At the DFT-HSE06 level, Zr3WN6 (space group Ia-3) shows a computed minimum direct energy gap of 1.87 eV. At the HSE06+D3 level, CuSiPS (space group R3m, No. 160) shows a computed minimum direct energy gap of 2.00 eV, a mass per unit volume of 3.73 g/cc and an energy above the convex hull of competing phases of 0 meV per atom. According to HSE06+D3, β-Al2TiO5 (space group Cmcm) has a computed minimum direct energy gap of 5.13 eV, a mass per unit volume of 3.81 g/cc and an energy above the convex hull of competing phases of 36 meV per atom. Measurements on it find a density of 3.77 g/cm³ (theoretical density). According to DFT-r2SCAN, Li3SbO4 (space group I-43m, No. 217) has a computed minimum direct energy gap of 3.49 eV. According to DFT-HSE06, Ag2HgSiS4 (space group I-42m, No. 121) has a computed minimum direct energy gap of 1.73 eV. According to DFT-HSE06, cubic CdF2 has a computed minimum direct energy gap of 5.82 eV. Experiment gives CdF2 (Fm-3m) a smallest direct gap of 8.7 eV. According to r²SCANh, GaTiTaO6 (space group P4_2nm, No. 102) has a computed minimum direct energy gap of 3.26 eV, a computed Eg^SOC of 3.26 eV, a mass per unit volume of 6.87 g/cc and an energy above the convex hull of competing phases of 24 meV per atom. At the HSE06+D3 level, SmMg2H7 (space group P4_12_12, No. 92) (remark: 4f levels left out) shows a computed minimum direct energy gap of 3.58 eV. At the DFT-HSE06 level, Ga4Te3 (space group Pnnm) shows a computed minimum direct energy gap of 0.60 eV. According to DFT-HSE06, melilite-type Sr2ZnGe2O7 has a computed minimum direct energy gap of 5.01 eV. Experimentally, Sr2ZnGe2O7 (P-421m) has a band gap of 4.31 eV (powder, 295 K, diffuse reflectance). According to DFT-HSE06, aragonite CaCO3 (space group Pnma) has a computed minimum direct energy gap of 6.23 eV. At the DFT-HSE06 level, moganite (SiO2) (space group C2/c) shows a computed minimum direct energy gap of 7.96 eV. Measurements on SiO2 (P42/mnm) find an optical gap of 8.75 eV (single crystal, 290 K, optical absorption threshold). At the DFT-HSE06 level, GaAl2N3 (space group Cm, No. 8) shows a computed minimum direct energy gap of 4.71 eV, a mass per unit volume of 4.28 g/cc and an energy above the convex hull of competing phases of 6 meV per atom. As measured, GaAl2N3 (alloy, P63mc) has a band gap of 4.87 eV (film, optical transmittance and reflectance). According to DFT-HSE06, PdSO4 (space group P4_2/m, No. 84) has a computed minimum direct energy gap of 3.79 eV. At the r²SCAN+rVV10 level, PtSiSb (space group Pbca, No. 61) shows a computed minimum direct energy gap of 0.39 eV. According to DFT-HSE06, La2NBr2F (space group Ibam, No. 72) has a computed minimum direct energy gap of 3.65 eV. According to DFT-HSE06, Al2GeS (space group I-42d) has a computed minimum direct energy gap of 2.14 eV. At the DFT-HSE06 level, Ba3NiO4 (space group R3c, No. 161) shows a computed minimum direct energy gap of 3.65 eV and a computed Eg^SOC of 3.55 eV. According to DFT-HSE06, NaGeTaO5 (space group C2/c, No. 15) has a computed minimum direct energy gap of 5.13 eV. At the DFT-HSE06 level, GaAl4Sb5 (space group Imm2) shows a computed minimum direct energy gap of 1.81 eV, a computed Eg^SOC of 1.35 eV, a mass per unit volume of 4.46 g/cc and an energy above the convex hull of competing phases of 2 meV per atom. As measured, Al0.8Ga0.2Sb (alloy, F-43m) has a band gap of 1.49 eV (300 K, cast ingot, p-type 8.6e17 to 2.8e18 cm-3, optical). According to DFT-HSE06, ordered CaGe0.5Si0.5N2 (space group I-42m, No. 121) has a computed minimum direct energy gap of 2.70 eV. At the DFT-HSE06 level, Y3Si6N11 (space group P4bm, No. 100) shows a computed minimum direct energy gap of 4.34 eV. According to DFT-HSE06, Sr2GaTaO6 (space group I4/m, No. 87) has a computed minimum direct energy gap of 5.70 eV. According to DFT-HSE06, cubic MoF6 has a computed minimum direct energy gap of 6.17 eV. According to DFT-HSE06, MgZnS2 (space group Pna21) has a computed minimum direct energy gap of 3.97 eV, a mass per unit volume of 2.99 g/cc and an energy above the convex hull of competing phases of 14 meV per atom. According to DFT-r2SCAN, Y4Al4O11 (space group P1, No. 1) has a computed minimum direct energy gap of 2.46 eV. At the DFT-HSE06 level, InAsTe3 (space group P2_1/m, No. 11) shows a computed minimum direct energy gap of 0.43 eV, a mass per unit volume of 6.11 g/cc and an energy above the convex hull of competing phases of 51 meV per atom. According to DFT-HSE06, VO2(M) has a computed minimum direct energy gap of 1.55 eV. According to DFT-HSE06, BiMg2VO6 (space group Cmcm, No. 63) has a computed minimum direct energy gap of 4.69 eV. According to DFT-HSE06, La(CN2)F (space group Cmcm, No. 63) has a computed minimum direct energy gap of 3.90 eV. According to DFT-HSE06, BaZnCl4 (space group I41/a) has a computed minimum direct energy gap of 6.18 eV. At the DFT-HSE06 level, ScGa(BO3)2 (space group R-3) shows a computed minimum direct energy gap of 6.68 eV, a computed Eg^SOC of 6.51 eV, a mass per unit volume of 4.16 g/cc and an energy above the convex hull of competing phases of 3 meV per atom.